cubic C1 Hf3 N3 Ta1 (Pm-3m) | PBEsol | volume per atom 11.3 Å³ per atom
C49 zirconium disilicide | r2SCAN | volume per atom 16.8 Å³ per atom; vs measured: volume = 16.71 Å³/atom (diffraction)
orthorhombic bismuth sulfide, +0.75% biaxial strain parallel to (100) | HSE06+D3(BJ) | volume per atom 23.8 Å³ per atom; vs measured: unstrained Bi2S3 (Pnma): volume = 25.35 Å³/atom (diffraction)
monoclinic As1 B2 Ga2 N2 Sb1 (Cm) | MS0 | volume per atom 13.9 Å³ per atom
tetragonal Ga1 Li1 S4 Zn2 (I-42m), pressure: 10 GPa | MACE-MPA-0 (machine-learned potential) | volume per atom 17.9 Å³ per atom
TaRu2Pt (I-4m2) | MACE-MPA-0 (machine-learned potential) | volume per atom 15.2 Å³ per atom
orthorhombic As3 In4 P1 (Amm2) | LDA | volume per atom 26.9 Å³ per atom
monoclinic Bi4 Cl1 I3 Te4 (Cm) | r²SCAN+D4 | volume per atom 38.1 Å³ per atom
Al2O3 (Pnnm) | PBEsol | volume per atom 13.6 Å³ per atom; vs measured: Al2O3 (R-3c): volume = 8.50 Å³/atom (diffraction)
monoclinic Ag1 Au1 Se2 (C2/m) | r2SCAN | volume per atom 23.2 Å³ per atom
orthorhombic zinc indate (Cmcm) | PBEsol | volume per atom 11.7 Å³ per atom
rhombohedral As2 In5 Sb3 (R-3m) | PBEsol | volume per atom 25.5 Å³ per atom
triclinic Mo3 O12 W1 (P1) | vdW-DF2 | volume per atom 14.2 Å³ per atom
trigonal Ca1 Mg2 Sb2 (P-3m1) | vdW-DF2 | volume per atom 30.3 Å³ per atom; vs measured: volume = 28.51 Å³/atom (diffraction)
tetragonal lithium oxide (P4_2/mnm) | r²SCAN-L | volume per atom 9.2 Å³ per atom; vs measured: Li2O (Fm-3m): volume = 8.23 Å³/atom (diffraction)
tetragonal Cu1 Ir2 Zn1 (P4mm), uniaxially strained by +1.5% along [100] | optB88-vdW | volume per atom 14.0 Å³ per atom
tetragonal As2 Ca2 Cs1 Rb1 (P4mm) | PBEsol | volume per atom 34.9 Å³ per atom
Sc2Sn2O7 (C2/m) | r2SCAN | volume per atom 14.4 Å³ per atom
orthorhombic Pd1 Ti5 (Cmmm) | PBEsol | volume per atom 16.0 Å³ per atom
Mg3GeC2N6 (C2/m) | HSE06 | volume per atom 11.8 Å³ per atom
TiTaGe (I4/mmm) | r2SCAN | volume per atom 17.0 Å³ per atom
LiNO2 (Imm2) | MACE-MPA-0 (machine-learned potential) | volume per atom 10.7 Å³ per atom
tetragonal Hg1 K1 Na1 Te2 (I-4m2) | LDA | volume per atom 30.4 Å³ per atom
Ga5P2As2Sb (R3m), -0.5% biaxial strain in the (10-10) plane | PBEsol0+SOC | volume per atom 22.2 Å³ per atom